Calculated properties

Q: What does PBE give for the (100) surface of alpha-cristobalite SiO2 in P41212 (12.7 Å film)?
A: The E_vac − E_CBM is 4.96 eV.
Measurements on SiO2 (amorphous) find an electron affinity of 0.9 eV (298 K).

Q: What does HSE06@PBE give for a (11-20) slab of ordered In0.5Ga0.5N in P3m1 (5.0 Å thin film)?
A: The calculated bandgap energy is 1.63 eV.
When In0.5Ga0.5N (alloy, wurtzite, P63mc) is measured, the band gap is 1.75 eV (film, 295 K, optical absorption).

Q: What does PET-MAD-S 1.6 (machine-learned potential) give for Ti2N in R-3m?
A: The incompressibility is 167 GPa.

Q: What does PBE give for a (11-20) slab of AgRu in P-6m2 (5.4 Å thin film)?
A: The mean density of states in a window of roughly ±0.2 eV centred on EF is 1.187 states/eV per atom.

Task: estimate the MACE-MPA-0 (machine-learned potential) result for Fe2CoNi2 in I4/mmm.
Answer: incompressibility 160 GPa

Task: estimate the PBE result for Zn5In in R32 (remark: doubtful).
Answer: mean density of states in a window of roughly ±0.4 eV centred on EF 0.253 states/eV per atom

Q: What does PBE give for a (10-11) slab of Hf2P2S in P-3m1 (9.3 Å thin film)?
A: The mean distance to the closest neighbouring atom is 2.474 Å, the distance between the top and bottom atomic planes of the slab is 7.352 Å and the minimum interatomic distance is 2.312 Å.

Q: What does r²SCAN give for δ-TiH2 in Fm-3m?
A: The mean atomic volume is 7.1 Å³/atom.
Experiment gives TiH2 (Fm-3m) a volume of 7.25 Å³/atom (diffraction).

Task: estimate the PBE+D3(BJ) result for a 2D form of bulk Janus 3R-MoSSe (N = 4 layers).
Answer: energy of cleavage 0.65 J/m^2

Q: What does PBEsol give for a Va_P^{0} center in NbP in I4_1md (36-atom supercell)?
A: The average nearest-neighbor outward relaxation at the defect site is 0.005 Å and the largest atomic shift in the host crystal is 0.048 Å.

Q: What does LDA give for Hf5CN4 in I4/m?
A: The mean density of states in a window of roughly ±0.4 eV centred on EF is 0.278 states/eV per atom.

Task: estimate the PBE result for a (001) slab of Ag2CuAl2 in Immm (13.6 Å thin film).
Answer: mean distance to the closest neighbouring atom 2.671 Å, distance between the top and bottom atomic planes of the slab 12.04 Å and minimum interatomic distance 2.626 Å